First-principles data

Calculations on the gallium aluminum phosphide Ga5AlP6 (space group C222) with HSE06@PBE yield a theoretical band gap of 2.27 eV.
Calculations on ScInSn2Al2O8 (space group Pm) (at 3 GPa) with PBE0 yield a theoretical band gap of 2.40 eV.
With PBE, we obtain for RuSTe (space group Cm) a theoretical band gap of 0.00 eV.
Calculations on the Ta-W compound Ta2W3 (space group Fmmm) (uniaxially strained by +1% along [100]) with PBEsol yield a theoretical band gap of 0.00 eV.
With PBE0@PBE, we obtain for Pb6SSe2Te3 (space group C2/m) a theoretical band gap of 1.36 eV.
Calculations on the potassium tantalum niobium oxide K2TaNbO6 (space group Fm-3m) with HSE06@PBE yield a theoretical band gap of 3.66 eV. Measurements on KTa0.5Nb0.5O3 (alloy) find a band gap of 3.6 eV.
With GLLB-SC, we obtain for the barium strontium magnesium phosphide BaSrMg4P4 (space group P-3m1) a theoretical band gap of 2.55 eV.
Calculations on the mercury zinc sulfide Hg2ZnS3 (space group C2) (same cell size and shape as Hg2ZnSe3) with LDA yield a theoretical band gap of 1.20 eV.
With RPBE, we obtain for the tantalum ruthenium nitride TaRu2N3 (space group P-6m2) a theoretical band gap of 0.00 eV.
Calculations on the gallium aluminum nitride GaAlN2 (space group P3m1) (uniaxially strained by -1% along [11-20]) with PBEsol yield a theoretical band gap of 2.81 eV.
With HSE06, we obtain for the lead bismuth tin oxide PbBi2SnO6 (space group R3) a theoretical band gap of 3.17 eV.
Calculations on ruthenium tetraboride (space group Pnnm) (same cell size and shape as FeB4) with PBE yield a theoretical band gap of 0.00 eV.
Calculations on SnSSe (space group C2/m) with optB86b-vdW yield a theoretical band gap of 0.69 eV. In the lab, SnSSe (alloy, P-3m1) shows a band gap of 1.59 eV (nanostructure, diffuse reflectance).
With PBE0@PBE, we obtain for molybdomenite (lead selenite) (+1% [100] uniaxial strain, lateral dimensions fixed) a theoretical band gap of 4.68 eV. As measured, unstrained PbSeO3 (P21/m) has a band gap of 3.17 eV.
With HSE06@PBE, we obtain for In2SeS (space group P-6m2) (P-6m2 chemical order, 0% hetero-pairs) a theoretical band gap of 1.20 eV.
Calculations on SnSiO4 (space group Cmmm) (uniaxially strained by +0.5% along [001]) with PBEsol yield a theoretical band gap of 2.12 eV.